Computed values

- Ba3Mg2Cu2Bi4 (P-3m1, trigonal): WC ΔHf -0.59 eV per atom
- AuSiAs (R3m, rhombohedral): optB88-vdW compression modulus 63 GPa
- ordered RbK0.5Na0.5PtC2 (Cm, monoclinic): DFT-r2SCAN average distance between K and its 12 nearest neighbours 3.434 Å, average distance between Na and its 12 nearest neighbours 3.452 Å
- MgCuF4 (P21/c): DFT-HSE06 maximum spin magnetic moment on a single atom 0.846 μ_B
- CaMgPtGe2 (I-4m2, tetragonal): PET-OMat-S (machine-learned potential) volume 19.9 Å³/atom
- Na3LuF6 (R3): DFT-r2SCAN (remark: without LO-TO splitting) highest Γ-point phonon frequency 476 cm⁻¹
- HfSc2Au (P4/mmm, tetragonal): HISS lowest optical phonon frequency at Γ (imaginary shown as negative) 77.76 cm⁻¹
- Zn2GeSiP4 (I-42m): DFT-PBEsol lowest optical phonon frequency at Γ (imaginary shown as negative) 100.1 cm⁻¹, directionally averaged lattice thermal conductivity κL at 300 K 35.10 W/mK, lattice thermal conductivity perpendicular to the c axis at 300 K 36.77 W/mK, c-axis κ_lat at 300 K 31.76 W/mK, directionally averaged lattice thermal conductivity at 300 K without isotope scattering 37.88 W/mK
- lithium hexachlorohafnate (Li2HfCl6) (R-3, rhombohedral): HSE06+D3 unit-cell parameter a 6.316 Å, c lattice constant 18.00 Å, ρ 3.246 g/cc, average nearest-neighbor distance ⟨dNN⟩ 2.469 Å
- HfTi2Au2NiAl3 (Amm2, orthorhombic): AM05 ΔHf -0.55 eV per atom
- ScTiZr6Cu4 (I4mm), +2.4% biaxial strain in the (001) plane, other dimensions held: DFT-PBEsol computed band gap 0.00 eV
- caesium zirconium chloride (Cs2ZrCl6) (P-3m1, trigonal), +0.5% uniaxial strain along [1-100]: MS1 volume 33.2 Å³/atom [measured: unstrained Cs2ZrCl6 (Fm-3m): volume = 31.50 Å³/atom (diffraction)]
- CuCl3 (C2/m): PBEsol+SOC (remark: not the ground state) maximum spin magnetic moment on a single atom 0.684 μ_B, maximum absolute site-resolved orbital moment m_orb 0.053 μ_B
- CsRbAgSb (Ama2, orthorhombic): DFT (LDA) (remark: doubtful: it includes the strain energy of another functional's geometry) ΔHf -0.37 eV per atom
- zircon-type scandium orthovanadate (I4_1/amd, tetragonal): optB88-vdW volume 11.9 Å³/atom [measured: volume = 11.72 Å³/atom (diffraction)]
- Ba2SrSnSe3S (Pm, monoclinic): DFT-PBEsol G_VRH 23.86 GPa, VRH Young's modulus 60.51 GPa, ν (Hill average) 0.268, longitudinal acoustic velocity (polycrystalline average) 3.865 km/s, transverse acoustic velocity vT in polycrystalline form 2.175 km/s
- SrCaAuSb (F-43m, cubic), +0.75% uniaxial strain along [100]: evGW0@r2SCAN computed Eg (direct) 0.799 eV
- YZnPO (P4/nmm, tetragonal): DFT-r2SCAN directionally averaged lattice thermal conductivity κL at 300 K 8.034 W/mK, lattice thermal conductivity perpendicular to the c axis at 300 K 9.769 W/mK, c-axis κ_lat at 300 K 4.564 W/mK, directionally averaged lattice thermal conductivity at 300 K without isotope scattering 8.158 W/mK
- Na2H2ClF3 (Pm, monoclinic): DFT-r2SCAN me* 0.54 m0
- copper indium ditelluride (CuInTe2) (R3m, rhombohedral): rev-vdW-DF2 average DOS within approximately ±0.2 eV of the Fermi level 0.176 states/eV per atom, average vF 3.917 10⁵ m/s
- CaLaZnNbO6 (P1, triclinic): DFT-PBEsol lowest optical phonon frequency at Γ (imaginary shown as negative) 42.56 cm⁻¹, one-third of the trace of the high-frequency dielectric tensor 5.171, long-wavelength refractive index n∞ averaged over polarisation directions 2.274
- TiIrAl5 (P4/mmm, tetragonal): DFT (LDA) ΔHf -0.55 eV per atom
- Al2NP (P3m1, trigonal), at 7.5 GPa: vdW-DF3-opt1 computed band gap 0.00 eV
- GeSi5 (C2/m): MACE-MPA-0 (machine-learned potential) volume 20.9 Å³/atom